Compound	Space group	System	observed	Theory	Result
beta-V2O5(10-1)	-	-	-	r2SCAN+U+rVV10	surface formation energy 0.4 J m-2
Ta3NdO9	#11	-	-	DFT-r2SCAN	heat of formation -3.3 eV per atom
BiSe	#160	-	-	DFT (LDA)	total magnetic moment per atom 0.0 Bohr magnetons per atom
HfS2	#164	phosphorus on the sulfur site (P(S))	-	the study of a defect (r2SCAN+rVV10, against HSE06's band edges)	defect formation energy at mid-gap under the most favorable growth conditions 1.65 eV
Au2PtBa2	#64	-	-	DFT-r2SCAN	total magnetic moment per atom 0.0 Bohr magnetons per atom
Ta8Nb8InSe6S	Pmm2	-	-	r2SCAN+rVV10	theoretical density 10.53 g/cm^3; decomposition energy ΔEd (compound minus competing phases) 21 meV atom⁻¹; atomization energy per atom 6.51 eV per atom; Fermi-level density of states 0.46 per eV per atom
ZrBaO3	#74	-	ZrBaO3 (cubic perovskite, Pm-3m): formation enthalpy -1779 kJ/mol (powder, 298.15 K, bomb calorimetry)	DFT-r2SCAN	heat of formation -3.6 eV per atom
kyanite-type Al2GeO5	#2	interstitial chlorine atom (Cl(i))	-	r2SCAN, against HSE06's band edges	donor ionization energy 2.68 eV; acceptor energy level EA measured from the top of the valence band 3.36 eV; depth of the defect's deepest level from the nearer band edge 2.68 eV